DFT results

Experiment gives TeO2 (alpha-TeO2 (paratellurite), P41212) a smallest direct gap of 3.79 eV (powder, diffuse reflectance spectroscopy). When TeO2 (space group P21/c) is calculated with DFT-HSE06, the theoretical smallest direct gap is 3.25 eV.
When orthorhombic SrGeSeS (space group Cmc2₁, orthorhombic) is calculated with DFT-HSE06, the theoretical smallest direct gap is 2.00 eV.
When orthorhombic Al₄Sb₂O₉ (space group Pbam, orthorhombic) is calculated with DFT-HSE06, the theoretical smallest direct gap is 4.21 eV.
We ran r²SCAN+rVV10 on Cs3CdI4Cl (space group I4/mcm) and found that its theoretical smallest direct gap is 3.73 eV.
When trigonal CsScW₂O₈ (space group P-3m1, trigonal) is calculated with DFT-HSE06, the theoretical smallest direct gap is 5.84 eV.
As measured, InGaO3 (β-Ga2O3 type, C2/m) has a band gap of 3.3 eV (approximate). We ran DFT-HSE06 on hexagonal InGaO3 (space group P63/mmc) and found that its theoretical smallest direct gap is 3.54 eV, its density is 6.73 g cm⁻³ and its energy above the convex hull of competing phases is 0 meV atom⁻¹.
When tetragonal KMgAs (space group P4/nmm, tetragonal) is calculated with DFT-HSE06, the theoretical smallest direct gap is 1.96 eV, the density is 2.85 g cm⁻³ and the energy above the convex hull of competing phases is -120 meV atom⁻¹.
We ran DFT-HSE06 on monoclinic ordered Ga₀.₅Al₀.₅F₂ (space group P2₁/m, monoclinic) and found that its theoretical smallest direct gap is 4.36 eV.